First-principles data

Task: estimate the GW (G0W0 from PBE) result for rock-salt SrTe (Fm-3m) (biaxial ε∥ = -1.5%, (001) plane).
Answer: theoretical minimum direct band gap 3.551 eV
Experimentally, unstrained SrTe (Fm-3m) has a smallest direct gap of 3.6 eV (optical spectroscopy).

Q: What does MACE-MPA-0 (machine-learned potential) give for rhombohedral AgBiSe2 (under uniaxial strain of +3.6% in the [11-20] direction, other dimensions fixed) (remark: without LO-TO splitting)?
A: The maximum zone-center phonon frequency (no LO-TO splitting) is 144 cm^-1.

Task: estimate the PET-OMat-S (machine-learned potential) result for trigonal CsTlTiF6 (P3m1) (-1% [11-20] uniaxial strain).
Answer: strain energy per atom 0.142 meV per atom and stress along the uniaxial loading direction (positive for tension) -0.223 GPa

Task: estimate the PBEsol result for Ruddlesden-Popper Ba2ZrS4 (biaxial ε∥ = +1%, (001) plane).
Answer: atomic volume 27.6 Å³/atom